Compound & Space group & Case & Functional & Remark & V/N [Å3/atom] & experiment \\
\hline
RuNbGe & P-6m2, #187 & - & PBEsol & - & 15.1 & - \\
Be4CsP3 & P4/mmm, #123 & at 16 GPa & HSE06 & - & 14.0 & - \\
zinc thiogallate & C2/m, #12 & - & BEEF-vdW & - & 21.7 & - \\
Be2Li2PAs & P4mm, #99 & - & WC & - & 13.7 & - \\
InSr2BaO & P4/mmm, #123 & - & SCAN+rVV10 & - & 29.3 & - \\
Cd5ZnSe3Te3 & P3m1 & - & r²SCAN+D4 & - & 30.5 & - \\
Pd3NiCo4Si4 & I-42m, #121 & - & PET-OMat-S (machine-learned potential) & - & 13.1 & - \\
BaKP & F-43m, #216 & - & PBEsol+D3(BJ) & - & 34.2 & - \\
Hg3NCl3 & Pm, #6 & - & SOGGA & doubtful & 24.2 & - \\
Hf5Si & R32, #155 & - & PBEsol & - & 20.0 & - \\
CoIrTiGe & I-4m2, #119 & - & SG4 & - & 13.1 & - \\
ordered InP0.4As0.6 & Cm, #8 & at 6 GPa & r²SCAN+rVV10 & - & 25.0 & - \\
HfTi2O6 & P-31m & - & PBEsol & - & 10.9 & - \\
HfSSe & P3m1, #156 & at 4 GPa & rVV10 & - & 22.3 & - \\
SnZn2SiAs4 & I-42m, #121 & +1.6% biaxial strain in the (001) plane & PET-OMAD-S (machine-learned potential) & - & 23.4 & - \\
Al2GeS & I-42d, #122 & -1.5% biaxial strain in the (110) plane & LDA & - & 20.7 & - \\
Bi3O4Br & P4/mmm, #123 & - & PBEsol & - & 17.8 & Bi3O4Br (Pnna): volume 19.23 Å³/atom (diffraction) \\
BiZn3Ca3Sb2H3 & R3, #146 & - & PBEsol & - & 19.3 & - \\
ordered Ba0.5Sr0.5F & R-3m, #166 & -1.5% biaxial strain in the (0001) plane & PET-MAD-S 1.6 (machine-learned potential) & - & 27.8 & - \\
alpha-As2Te3 & C2/m & -3% uniaxial strain along [001] & SCAN+rVV10 & - & 28.2 & unstrained As2Te3 (C2/m): volume 28.47 Å³/atom (diffraction) \\
CaCd2O3 & P-3m1 & - & PBEsol & - & 13.1 & - \\
Bi2CdMgK2 & P-4m2, #115 & - & WC & - & 32.9 & - \\
Ti5VAu2 & P-4m2 & - & HSE06 & - & 15.9 & - \\
ordered HgSe0.6Te0.4 & Imm2, #44 & - & r2SCAN & - & 31.8 & - \\